According to PBEsol, Co2N [Pnnm] (+3.6% shear strain between [001] and [100]) has a density of states within about 0.2 eV of the Fermi energy of 0.878 states/eV per atom, a ΔE vs. the undeformed cell of 4.153 meV atom⁻¹ and a tangential stress of 4.196 GPa.

At the HSE06 level, triclinic In₂ZnS₂Se₂ [P1] shows a volume per atom of 26.1 A^3/atom.

At the HSE06 level, monoclinic Ga₄SiO₈ [C2/m] (+4.5% biaxial strain parallel to (001)) shows a computed direct band gap of 3.890 eV.

According to rSCAN, cubic WNb [Fd3̄m] has a density of states within about 0.2 eV of the Fermi energy of 0.642 states/eV per atom and an average electron speed at the Fermi level of 7.381 10⁵ m/s.

At the PET-OMat-S (machine-learned potential) level, monoclinic Al₂Cu₂SeSTe₂ [C2] shows a volume per atom of 24.0 A^3/atom.

According to PET-OMat-S (machine-learned potential), Mo2IrSi3 [P4/mmm] (+3% biaxial strain in the (110) plane) has a minimum optical phonon frequency ω_min at the Γ point (imaginary modes negative) of -40.77 cm^-1.

At the GFN1-xTB (tight binding) level, 2H-SiC [P63mc] (+3% shear strain between [1-100] and [11-20]) shows a ΔE vs. the undeformed cell of 4.363 meV atom⁻¹ and a tangential stress of 4.114 GPa.

At the evGW0@r2SCAN level, CsRb2Au3Sb2 [R-3m] (on the lattice of CsRb2Au3As2) shows a computed VBM–CBM gap of 1.50 eV.

At the Stillinger-Weber (force field) level, orthorhombic ZnHgCd₂Se₃S [Pmm2] (-2.4% biaxial strain parallel to (001)) shows a minimum optical phonon frequency ω_min at the Γ point (imaginary modes negative) of 62.38 cm^-1.

According to PBEsol, trigonal BiIn₄ [P3̄m1] (+1.6% [11̄00] uniaxial strain, lateral dimensions fixed) has a density of states within about 0.2 eV of the Fermi energy of 0.432 states/eV per atom, a ΔE vs. the undeformed cell of 1.262 meV atom⁻¹ and a stress along the uniaxial loading direction (positive for tension) of 0.946 GPa.

According to PET-MAD-S 1.6 (machine-learned potential), tetragonal LiRh₂Ti [P4/mmm] has a formation energy per atom of -0.70 eV per atom.

According to PBEsol, TaMo3N4 [P-3m1] has an elastic stiffness constant C33 of 798.1 GPa, an elastic stiffness constant C44 of 237.9 GPa, a Poisson's ratio from the Hill-averaged bulk and shear moduli of 0.244, a v_L (polycrystal) of 7.906 km/s, a v_t (polycrystal) of 4.598 km/s and a Debye temperature from elastic constants of 704.8 K.

According to LDA, monoclinic POFCl₂ [P2₁/c] (pressure: 6 GPa) has a computed VBM–CBM gap of 5.20 eV.

At the r2SCAN level, orthorhombic ZnMg₂STe₂ [Imm2] shows a static k value of 8.5.

At the r2SCAN level, 9R-ZnS [R3m] shows a volume per atom of 19.6 A^3/atom. In the lab, ZnS (4-layer polytype, P63mc) shows a volume of 19.81 Å³/atom (diffraction).

At the r2SCAN level, SrWO4 [R-3m] shows a minimum optical phonon frequency ω_min at the Γ point (imaginary modes negative) of -220.8 cm^-1, an average high-frequency dielectric constant of 6.647, a direction-averaged n(0) of 2.578 and a signed birefringence (n_ε − n_ω) of -0.540. Experiment gives SrWO4 (I41/a) a refractive index of 1.8719 (at 589 nm, along c).